Compound	Space group	System	Method	Remark	Result	measured
Al₄BaO₇	Pnma	neutral v_Ba defect, in the barium-rich limit	DFT (r2SCAN)	-	unrelaxed formation energy 12.05 eV; change of net moment 2 μB	-
SnRh₂	Pnma	(100) surface plane, outermost layer Rh, subsurface Rh	DFT (r2SCAN)	-	surface energy 1.68 J/m2	-
rhombohedral GaF₃	-	v_F defect	r2SCAN with HSE06 band edges	-	emission width at 300 K (hole capture at charge -1) 0.95 eV	-
Sc₃MnS₆	R3	migration of the sulfur vacancy, path: the easiest that leads in all three directions	r2SCAN on a learned potential's paths	-	migration barrier in all three directions 0.98 eV	-
Co₁₂Zr₂P₇	P6̄	-	DFT (r2SCAN)	-	volume 11.4 Å³/atom	-
1T-ZrSe₂	P3̄m1	self-trapped hole (STH)	r2SCAN+rVV10	no self-trapped carrier was found	trapping energy 0.00 eV	-
B27 FeB	-	(210) surface plane, outermost layer B, subsurface Fe	DFT (r2SCAN)	-	work function 5.03 eV	FeB (Pnma): work function 3.6 eV
SnS0.75Te0.25	Pnma	random alloy	hybrid DFT (HSE06)	-	theoretical band gap 1.20 eV	-
α-quartz SiO₂	-	v_Si-S_O complex	DFT (r2SCAN)	S_O–v_Si(-4) may not be converged; v_Si(-4) may not be converged	binding energy (positive if they attract) (S_O(0) + v_Si(-4) → S_O–v_Si(-4)) 1.48 eV	-
Cr₂NiCuO₈	C2/m	(112) surface plane, outermost layer O, subsurface 2 O, O and Cr, from the bulk band edges	r2SCAN+U	-	electron affinity 6.72 eV	-
Ga₂Na₈O₇	P2₁/c	Oᵢ defect	r2SCAN with HSE06 band edges	-	transition level above valence band (+1/0) 0.61 eV; transition level below conduction band (+1/0) 3.37 eV; transition level above valence band (0/-1) 2.61 eV; transition level below conduction band (0/-1) 1.37 eV; transition level above valence band (-1/-2) 2.82 eV; transition level below conduction band (-1/-2) 1.16 eV	-
PdRb₂H₄	P4₂/mnm	(201) surface plane, outermost layer H, subsurface half a layer of Rb, H and Pd, from the bulk band edges	DFT (r2SCAN)	-	electron affinity 1.31 eV	-
RhYLa₂O₆	P2₁/c	v_O defect, Wyck. 4e, frac. coords [0.15, 0.04, 0.26]	r2SCAN with HSE06 band edges	further charges may be stable	emission width at 300 K (electron capture at charge +1) 0.53 eV	-
Ag₂Te₃S	Cc	(100) surface plane, outermost layer 0.5 Ag (out of AgTe), subsurface Te₂S	r2SCAN+rVV10	-	work function 5.20 eV	-
SnSr₂BaO	P4/mmm	(001) surface plane, outermost layer half a layer of Sr₂O, subsurface BaSn	r2SCAN+rVV10	-	tensile surface stress averaged over directions 0.6 N/m	-
orthorhombic Ca₂Ge	-	Geᵢ defect, in the growth regime where the defect forms most readily	r2SCAN with HSE06 band edges	-	formation energy with Fermi level at valence band top (charge +2) 1.82 eV; formation energy with Fermi level at valence band top (charge +1) 1.78 eV; formation energy with Fermi level at valence band top (charge 0) 1.94 eV; formation energy with Fermi level at valence band top (charge -1) 2.30 eV; formation energy with Fermi level at valence band top (charge -2) 2.83 eV	-
GaInAg₂S₄	I4̄	Cr_Ga defect	hybrid DFT (HSE06)	-	transition level above valence band (+1/0) 0.37 eV; transition level below conduction band (+1/0) 1.46 eV; transition level above valence band (0/-1) 1.39 eV; transition level below conduction band (0/-1) 0.44 eV	-
9R-RuBaO₃	R3̄m	(101̄1) surface plane, outermost layer BaO, subsurface Ba, from the bulk band edges	DFT (r2SCAN)	-	electron affinity 2.09 eV	-
LaSb₃O₉	Cmcm	(001) surface plane, outermost layer half a layer of LaO, subsurface O, from the bulk band edges	DFT (r2SCAN)	-	ionization potential 5.41 eV	-
AgBS₂	R3c	Si_B defect	hybrid DFT (HSE06)	-	transition level above valence band (+1/-1) 1.11 eV; transition level below conduction band (+1/-1) 1.92 eV	-
RbZn₄B₃O₉	P2/c	Mn_Zn defect, Wyckoff site 4g, x = 0.21, y = 0.33, z = 0.56	r2SCAN with HSE06 band edges	-	unpaired electrons (charge +2) 3; unpaired electrons (charge +1) 4; unpaired electrons (charge 0) 5	-
C₁₄H₂₀Br₃IN₂	C2/c	neutral v_C defect, 8f position, fractional coordinates 0.19, 0.31, 0.07, carbon-rich environment	r2SCAN+rVV10	-	formation energy 0.44 eV	-
CrPd₂Se₆	C2/m	-	r2SCAN+rVV10	-	layer work function 5.77 eV; layer net moment 2.69 μB per formula unit; layer thickness between outermost nuclei 2.94 Å; layer spacing in the crystal 5.49 Å; shortest contact between layers 3.11 Å	-
VO₅As	Pnma	-	DFT (r2SCAN)	-	volume 13.0 Å³/atom	VO5As (P21/c): volume 11.92 Å³/atom (298 K, diffraction)
Ru₂SrO₆	P3̄1m	(101̄0) surface plane, outermost layer 2 O, subsurface Ru	DFT (r2SCAN)	-	surface energy 1.19 J/m2	-
ZnCdO₂	Pna2₁	v_O defect, Wyckoff position 4a (0.06, 0.61, 0.36)	r2SCAN with HSE06 band edges	further charges may be stable	zero phonon line (hole capture at charge 0) 1.14 eV; relaxation energy (hole capture at charge 0) 0.51 eV; mean phonon energy (hole capture at charge 0) 26 meV; lower bound on the Huang Rhys factor (hole capture at charge 0) 19.3; classical barrier to nonradiative capture (hole capture at charge 0) 0.20 eV; emission peak if radiative (hole capture at charge 0) 0.64 eV	-
SbO₅As	P2₁2₁2₁	Hᵢ defect	r2SCAN with HSE06 band edges	further charges may be stable	unpaired electrons (charge +1) 0.00; unpaired electrons (charge 0) 1	-
Al₀.₈₇₅Mo₀.₁₂₅N	P6₃mc	randomly mixed alloy	DFT (r2SCAN)	-	mean nearest neighbour distances (Al–N) 1.90 Å; mean nearest neighbour distances (Mo–N) 2.09 Å	-
InF₃	R3̄c	v_F defect	r2SCAN with HSE06 band edges	-	transition level above valence band (+1/-1) 5.34 eV; transition level below conduction band (+1/-1) 1.12 eV	-
Mg₂BaSb₂	P3̄m1	Li_Mg defect, in the growth regime where the defect forms most readily	r2SCAN+rVV10 with HSE06 band edges	-	formation energy with Fermi level in mid gap 0.24 eV	-
A-La₂O₃	-	Al_La-Al_La complex	PBE0	-	metastable transition level above valence band (0/-1) 5.60 eV	-
AuGeF6	P-1	-	r2SCAN+rVV10	-	layer ionisation energy 8.55 eV; layer electron affinity 6.99 eV; layer thickness between outermost nuclei 2.52 Å; layer spacing in the crystal 4.01 Å; shortest contact between layers 2.69 Å	-